{"compound": "CaIn5Al", "space_group": "P4/mmm, no. 123", "method": "r²SCAN", "remark": "metallic, and in good metals electrons carry most of the heat", "carrier thermal conductivity at 300 K according to the Wiedemann–Franz law [W/m-K]": 47, "B/G ratio": 2.84, "speed of longitudinal sound waves [km s⁻¹]": 3.32, "shear sound velocity [km s⁻¹]": 1.62, "v_m [km s⁻¹]": 1.82, "θ_Debye [K]": 184, "κ_L,min [W/m-K]": 0.42}
{"compound": "ZrMoP", "space_group": "P-62m", "method": "r²SCAN", "remark": "metallic, and in good metals electrons carry most of the heat", "carrier thermal conductivity at 300 K according to the Wiedemann–Franz law [W/m-K]": 14, "B/G ratio": 1.71, "speed of longitudinal sound waves [km s⁻¹]": 6.97, "shear sound velocity [km s⁻¹]": 4.00, "v_m [km s⁻¹]": 4.44, "θ_Debye [K]": 525, "κ_L,min [W/m-K]": 1.3}
{"compound": "ScSb", "space_group": "P63/mmc, no. 194", "method": "r²SCAN+rVV10", "remark": "metallic, and in good metals electrons carry most of the heat", "r²SCAN Wiedemann-Franz electronic thermal conductivity κ_el at 300 K [W/m-K]": 33, "B/G ratio": 1.64, "speed of longitudinal sound waves [km s⁻¹]": 4.94, "shear sound velocity [km s⁻¹]": 2.87, "v_m [km s⁻¹]": 3.18, "θ_Debye [K]": 321, "κ_L,min [W/m-K]": 0.68}
{"compound": "HfZr4Zn3", "space_group": "P4/mmm", "method": "r²SCAN", "remark": "metallic, and in good metals electrons carry most of the heat", "Wiedemann–Franz estimate of the electron thermal conductivity in PBEsol at 300 K [W/m-K]": 16, "B/G ratio": 2.33, "speed of longitudinal sound waves [km s⁻¹]": 4.69, "shear sound velocity [km s⁻¹]": 2.45, "v_m [km s⁻¹]": 2.74, "θ_Debye [K]": 303, "κ_L,min [W/m-K]": 0.73}
{"compound": "ScNi2Si", "space_group": "P63/mmc, no. 194", "method": "r²SCAN", "remark": "metallic, and in good metals electrons carry most of the heat", "carrier thermal conductivity at 300 K according to the Wiedemann–Franz law [W/m-K]": 54, "B/G ratio": 1.85, "speed of longitudinal sound waves [km s⁻¹]": 6.66, "shear sound velocity [km s⁻¹]": 3.73, "v_m [km s⁻¹]": 4.15, "θ_Debye [K]": 518, "κ_L,min [W/m-K]": 1.4}
{"compound": "BaCuGa3", "space_group": "I4mm, no. 107", "method": "r²SCAN", "remark": "metallic, and in good metals electrons carry most of the heat", "carrier thermal conductivity at 300 K according to the Wiedemann–Franz law [W/m-K]": 31, "B/G ratio": 1.64, "speed of longitudinal sound waves [km s⁻¹]": 4.06, "shear sound velocity [km s⁻¹]": 2.35, "v_m [km s⁻¹]": 2.61, "θ_Debye [K]": 280, "κ_L,min [W/m-K]": 0.63}
{"compound": "Co8N", "space_group": "Fm-3m, no. 225", "method": "r²SCAN", "remark": "metallic, and in good metals electrons carry most of the heat", "Wiedemann–Franz estimate of the electron thermal conductivity in PBEsol at 300 K [W/m-K]": 29, "B/G ratio": 2.20, "speed of longitudinal sound waves [km s⁻¹]": 6.37, "shear sound velocity [km s⁻¹]": 3.39, "v_m [km s⁻¹]": 3.79, "θ_Debye [K]": 519, "κ_L,min [W/m-K]": 1.6}
{"compound": "Y2Rh3Si", "space_group": "R-3m", "method": "r²SCAN", "remark": "metallic, and in good metals electrons carry most of the heat", "carrier thermal conductivity at 300 K according to the Wiedemann–Franz law [W/m-K]": 29, "B/G ratio": 2.62, "speed of longitudinal sound waves [km s⁻¹]": 5.29, "shear sound velocity [km s⁻¹]": 2.66, "v_m [km s⁻¹]": 2.99, "θ_Debye [K]": 344, "κ_L,min [W/m-K]": 0.89}
{"compound": "Ni5Ge3", "space_group": "C2/c", "method": "r²SCAN", "remark": "metallic, and in good metals electrons carry most of the heat", "Wiedemann–Franz estimate of the electron thermal conductivity in PBEsol at 300 K [W/m-K]": 21, "B/G ratio": 2.73, "speed of longitudinal sound waves [km s⁻¹]": 5.48, "shear sound velocity [km s⁻¹]": 2.72, "v_m [km s⁻¹]": 3.05, "θ_Debye [K]": 395, "κ_L,min [W/m-K]": 1.2}
{"compound": "LiCu2Ge", "space_group": "Fm-3m, no. 225", "method": "r²SCAN", "remark": "metallic, and in good metals electrons carry most of the heat", "carrier thermal conductivity at 300 K according to the Wiedemann–Franz law [W/m-K]": 100, "B/G ratio": 2.29, "speed of longitudinal sound waves [km s⁻¹]": 4.85, "shear sound velocity [km s⁻¹]": 2.55, "v_m [km s⁻¹]": 2.85, "θ_Debye [K]": 367, "κ_L,min [W/m-K]": 1.0}
{"compound": "MgAu2Al", "space_group": "P4/mmm, no. 123", "method": "r²SCAN", "remark": "metallic, and in good metals electrons carry most of the heat", "carrier thermal conductivity at 300 K according to the Wiedemann–Franz law [W/m-K]": 73, "B/G ratio": 3.56, "speed of longitudinal sound waves [km s⁻¹]": 3.79, "shear sound velocity [km s⁻¹]": 1.71, "v_m [km s⁻¹]": 1.93, "θ_Debye [K]": 225, "κ_L,min [W/m-K]": 0.62}
{"compound": "DyNi2B2C", "space_group": "I4/mmm, no. 139", "method": "r²SCAN", "remark": "metallic, and in good metals electrons carry most of the heat", "carrier thermal conductivity at 300 K according to the Wiedemann–Franz law [W/m-K]": 23, "B/G ratio": 2.43, "speed of longitudinal sound waves [km s⁻¹]": 6.14, "shear sound velocity [km s⁻¹]": 3.17, "v_m [km s⁻¹]": 3.54, "θ_Debye [K]": 479, "κ_L,min [W/m-K]": 1.4}
{"compound": "Cu3Si", "space_group": "Pm-3m, no. 221", "method": "r²SCAN", "remark": "metallic, and in good metals electrons carry most of the heat", "carrier thermal conductivity at 300 K according to the Wiedemann–Franz law [W/m-K]": 140, "B/G ratio": 2.46, "speed of longitudinal sound waves [km s⁻¹]": 5.69, "shear sound velocity [km s⁻¹]": 2.92, "v_m [km s⁻¹]": 3.27, "θ_Debye [K]": 430, "κ_L,min [W/m-K]": 1.2}
{"compound": "YCu4Ag", "space_group": "F-43m", "method": "r²SCAN", "remark": "metallic, and in good metals electrons carry most of the heat", "carrier thermal conductivity at 300 K according to the Wiedemann–Franz law [W/m-K]": 26, "B/G ratio": 2.84, "speed of longitudinal sound waves [km s⁻¹]": 4.55, "shear sound velocity [km s⁻¹]": 2.23, "v_m [km s⁻¹]": 2.50, "θ_Debye [K]": 303, "κ_L,min [W/m-K]": 0.83, "measured": "Debye temperature = 294 K (calorimetric, relaxation calorimetry)"}
{"compound": "Zr3PtCu2Al3", "space_group": "P-62m, no. 189", "method": "r²SCAN", "remark": "metallic, and in good metals electrons carry most of the heat", "carrier thermal conductivity at 300 K according to the Wiedemann–Franz law [W/m-K]": 15, "B/G ratio": 1.76, "speed of longitudinal sound waves [km s⁻¹]": 5.82, "shear sound velocity [km s⁻¹]": 3.31, "v_m [km s⁻¹]": 3.68, "θ_Debye [K]": 427, "κ_L,min [W/m-K]": 1.1}
{"compound": "Ga2Ti7O6", "space_group": "C2/m", "method": "r²SCAN", "remark": "metallic, and in good metals electrons carry most of the heat", "carrier thermal conductivity at 300 K according to the Wiedemann–Franz law [W/m-K]": 6.8, "B/G ratio": 1.75, "speed of longitudinal sound waves [km s⁻¹]": 7.70, "shear sound velocity [km s⁻¹]": 4.39, "v_m [km s⁻¹]": 4.88, "θ_Debye [K]": 637, "κ_L,min [W/m-K]": 1.8}
{"compound": "HfNbPd", "space_group": "P4/nmm, no. 129", "method": "r²SCAN", "remark": "metallic, and in good metals electrons carry most of the heat", "carrier thermal conductivity at 300 K according to the Wiedemann–Franz law [W/m-K]": 29, "B/G ratio": 2.88, "speed of longitudinal sound waves [km s⁻¹]": 4.42, "shear sound velocity [km s⁻¹]": 2.15, "v_m [km s⁻¹]": 2.42, "θ_Debye [K]": 274, "κ_L,min [W/m-K]": 0.70}
{"compound": "ScNi2P2", "space_group": "I4/mmm, no. 139", "method": "r²SCAN", "remark": "metallic, and in good metals electrons carry most of the heat", "carrier thermal conductivity at 300 K according to the Wiedemann–Franz law [W/m-K]": 44, "B/G ratio": 2.04, "speed of longitudinal sound waves [km s⁻¹]": 6.99, "shear sound velocity [km s⁻¹]": 3.81, "v_m [km s⁻¹]": 4.25, "θ_Debye [K]": 539, "κ_L,min [W/m-K]": 1.5}
{"compound": "YCu4P2", "space_group": "P42/mnm, no. 136", "method": "r²SCAN", "remark": "metallic, and in good metals electrons carry most of the heat", "carrier thermal conductivity at 300 K according to the Wiedemann–Franz law [W/m-K]": 43, "B/G ratio": 2.16, "speed of longitudinal sound waves [km s⁻¹]": 5.59, "shear sound velocity [km s⁻¹]": 2.99, "v_m [km s⁻¹]": 3.34, "θ_Debye [K]": 413, "κ_L,min [W/m-K]": 1.1}
{"compound": "TiTaSi2As2", "space_group": "P4mm", "method": "r²SCAN", "remark": "metallic, and in good metals electrons carry most of the heat", "carrier thermal conductivity at 300 K according to the Wiedemann–Franz law [W/m-K]": 29, "B/G ratio": 1.48, "speed of longitudinal sound waves [km s⁻¹]": 6.17, "shear sound velocity [km s⁻¹]": 3.68, "v_m [km s⁻¹]": 4.07, "θ_Debye [K]": 483, "κ_L,min [W/m-K]": 1.2}
{"compound": "Hf6GaBi2", "space_group": "P-62m, no. 189", "method": "r²SCAN", "remark": "metallic, and in good metals electrons carry most of the heat", "carrier thermal conductivity at 300 K according to the Wiedemann–Franz law [W/m-K]": 13, "B/G ratio": 2.05, "speed of longitudinal sound waves [km s⁻¹]": 3.80, "shear sound velocity [km s⁻¹]": 2.07, "v_m [km s⁻¹]": 2.31, "θ_Debye [K]": 245, "κ_L,min [W/m-K]": 0.56}
{"compound": "Y2PtAu", "space_group": "Amm2, no. 38", "method": "r²SCAN", "remark": "metallic, and in good metals electrons carry most of the heat", "carrier thermal conductivity at 300 K according to the Wiedemann–Franz law [W/m-K]": 37, "B/G ratio": 3.34, "speed of longitudinal sound waves [km s⁻¹]": 3.69, "shear sound velocity [km s⁻¹]": 1.71, "v_m [km s⁻¹]": 1.92, "θ_Debye [K]": 201, "κ_L,min [W/m-K]": 0.49}
{"compound": "Li2AgSn2", "space_group": "I41/amd", "method": "r²SCAN", "remark": "metallic, and in good metals electrons carry most of the heat", "carrier thermal conductivity at 300 K according to the Wiedemann–Franz law [W/m-K]": 46, "B/G ratio": 2.08, "speed of longitudinal sound waves [km s⁻¹]": 3.73, "shear sound velocity [km s⁻¹]": 2.02, "v_m [km s⁻¹]": 2.25, "θ_Debye [K]": 243, "κ_L,min [W/m-K]": 0.57}
{"compound": "CaScPt2", "space_group": "P4/mmm, no. 123", "method": "r²SCAN", "remark": "metallic, and in good metals electrons carry most of the heat", "carrier thermal conductivity at 300 K according to the Wiedemann–Franz law [W/m-K]": 100, "B/G ratio": 2.55, "speed of longitudinal sound waves [km s⁻¹]": 3.87, "shear sound velocity [km s⁻¹]": 1.96, "v_m [km s⁻¹]": 2.20, "θ_Debye [K]": 244, "κ_L,min [W/m-K]": 0.60}
{"compound": "Ti2W7", "space_group": "P-3m1, no. 164", "method": "r²SCAN", "remark": "metallic, and in good metals electrons carry most of the heat", "carrier thermal conductivity at 300 K according to the Wiedemann–Franz law [W/m-K]": 74, "B/G ratio": 2.92, "speed of longitudinal sound waves [km s⁻¹]": 4.89, "shear sound velocity [km s⁻¹]": 2.37, "v_m [km s⁻¹]": 2.66, "θ_Debye [K]": 316, "κ_L,min [W/m-K]": 0.85}
{"compound": "Ca6RhAg2", "space_group": "P-62m, no. 189", "method": "r²SCAN", "remark": "metallic, and in good metals electrons carry most of the heat", "carrier thermal conductivity at 300 K according to the Wiedemann–Franz law [W/m-K]": 29, "B/G ratio": 2.16, "speed of longitudinal sound waves [km s⁻¹]": 3.94, "shear sound velocity [km s⁻¹]": 2.11, "v_m [km s⁻¹]": 2.35, "θ_Debye [K]": 230, "κ_L,min [W/m-K]": 0.49}
{"compound": "LaIrSiN", "space_group": "P4/nmm, no. 129", "method": "r²SCAN", "remark": "metallic, and in good metals electrons carry most of the heat", "carrier thermal conductivity at 300 K according to the Wiedemann–Franz law [W/m-K]": 20, "B/G ratio": 1.85, "speed of longitudinal sound waves [km s⁻¹]": 5.67, "shear sound velocity [km s⁻¹]": 3.18, "v_m [km s⁻¹]": 3.54, "θ_Debye [K]": 413, "κ_L,min [W/m-K]": 1.0}
{"compound": "V4GaGeC2", "space_group": "P-6m2, no. 187", "method": "r²SCAN", "remark": "metallic, and in good metals electrons carry most of the heat", "carrier thermal conductivity at 300 K according to the Wiedemann–Franz law [W/m-K]": 35, "B/G ratio": 1.58, "speed of longitudinal sound waves [km s⁻¹]": 7.41, "shear sound velocity [km s⁻¹]": 4.34, "v_m [km s⁻¹]": 4.81, "θ_Debye [K]": 630, "κ_L,min [W/m-K]": 1.7}
{"compound": "Li4Ba", "space_group": "P63/mmc, no. 194", "method": "r²SCAN", "remark": "metallic, and in good metals electrons carry most of the heat", "carrier thermal conductivity at 300 K according to the Wiedemann–Franz law [W/m-K]": 15, "B/G ratio": 2.08, "speed of longitudinal sound waves [km s⁻¹]": 3.24, "shear sound velocity [km s⁻¹]": 1.76, "v_m [km s⁻¹]": 1.96, "θ_Debye [K]": 186, "κ_L,min [W/m-K]": 0.38}
{"compound": "MgPd5Zn2", "space_group": "I4/mmm, no. 139", "method": "r²SCAN", "remark": "metallic, and in good metals electrons carry most of the heat", "carrier thermal conductivity at 300 K according to the Wiedemann–Franz law [W/m-K]": 99, "B/G ratio": 2.75, "speed of longitudinal sound waves [km s⁻¹]": 4.76, "shear sound velocity [km s⁻¹]": 2.36, "v_m [km s⁻¹]": 2.64, "θ_Debye [K]": 322, "κ_L,min [W/m-K]": 0.88}
{"compound": "Pd5InAs", "space_group": "P4/mmm", "method": "r²SCAN", "remark": "metallic, and in good metals electrons carry most of the heat", "carrier thermal conductivity at 300 K according to the Wiedemann–Franz law [W/m-K]": 57, "B/G ratio": 2.71, "speed of longitudinal sound waves [km s⁻¹]": 4.75, "shear sound velocity [km s⁻¹]": 2.36, "v_m [km s⁻¹]": 2.65, "θ_Debye [K]": 312, "κ_L,min [W/m-K]": 0.83}
{"compound": "Ca2PdCu", "space_group": "P21/m, no. 11", "method": "r²SCAN", "remark": "metallic, and in good metals electrons carry most of the heat", "carrier thermal conductivity at 300 K according to the Wiedemann–Franz law [W/m-K]": 81, "B/G ratio": 2.04, "speed of longitudinal sound waves [km s⁻¹]": 4.16, "shear sound velocity [km s⁻¹]": 2.27, "v_m [km s⁻¹]": 2.53, "θ_Debye [K]": 263, "κ_L,min [W/m-K]": 0.59}